First-principles data

crystal & space group & lab value & functional & result \\
\hline
MnVO₃ & #63 & - & r2SCAN & largest atomic moment 3.90 μB; magnetisation 1.17 T; size of the spin polarisation at Fermi level 7 %; lead of parallel spins over the best other order 23 meV per magnetic atom \\
Cu2Ni3O8 & C2/m & - & r2SCAN & density 5.42 g/cm³; energy above competing phases 67 meV/atom; cohesive energy 4.23 eV/atom \\
BaLa₂O₄ & #166 & - & r2SCAN+rVV10 & density 6.45 g/cm³; cohesive energy 6.63 eV/atom \\
KLiTe & #129 & - & G₀W₀@r2SCAN (with r2SCAN's spin-orbit coupling added) & calculated least direct gap by G0W0 with spin-orbit coupling 3.98 eV; calculated excess of the least direct gap over the band gap by G0W0 with spin-orbit coupling 0.00 eV \\
Sc₅MnSi₂ & #63 & - & PBE & density 3.53 g/cm³; energy above competing phases 96 meV/atom; cohesive energy 4.64 eV/atom; states at Fermi level 0.92 per eV per atom \\
RbTlBi₂O₄ & #1 & - & r2SCAN & volume 21.2 Å³/atom \\
Heusler YAu₂In & #225 & - & PBE & energy of formation -0.72 eV/atom \\
NpGeO₄ & #141 & - & PBE & volume 13.9 Å³/atom \\
PdSnF₈ & #12 & - & r2SCAN & volume 13.1 Å³/atom \\
Co₃Mo₂Br₁₂ & #157 & - & r2SCAN+U+rVV10 & volume 26.6 Å³/atom \\
KBiHf2O6 & Pmc21 & - & PBE & volume 14.5 Å³/atom \\
Cr₂VN₃ & #166 & - & PBE & energy of formation -0.63 eV/atom \\
YBS₃ & #4 & - & r2SCANh & volume 22.9 Å³/atom \\
Pt3BrCl5 & P1 & - & HSE06 & calculated band gap 2.25 eV \\
RuBe₃ & #221 & - & r2SCAN & energy of formation -0.29 eV/atom \\
ScAlCO & #186 & - & HSE06 & calculated band gap 2.17 eV \\
RhIrGa₂ & #225 & - & r2SCAN & density 13.16 g/cm³; energy above competing phases -4 meV/atom; cohesive energy 5.15 eV/atom; states at Fermi level 0.39 per eV per atom \\
TlInCl₂ & #11 & - & r2SCAN+rVV10 & energy of formation -1.10 eV/atom \\
NaIn₄Br₅ & #63 & - & r2SCAN+rVV10 & density 4.67 g/cm³; energy above competing phases 44 meV/atom; cohesive energy 2.82 eV/atom \\
Lu2Rh17 & R-3m & - & r2SCAN & largest atomic moment 0.68 μB; magnetisation 0.17 T; size of the spin polarisation at Fermi level 14 %; lead of parallel spins over the best other order 43 meV per magnetic atom \\
RbNaV₂O₆ & #81 & - & r2SCAN & energy of formation -2.46 eV/atom \\
KMnMoCl6 & Pmc21 & - & r2SCAN+U+rVV10 & volume 27.6 Å³/atom \\
Cr(BF4)F & P2/c & - & r2SCAN+rVV10 & density 3.22 g/cm³; cohesive energy 4.99 eV/atom \\
RbAuSe & #63 & volume = 31.76 Å³/atom (diffraction) & r2SCAN & volume 33.0 Å³/atom \\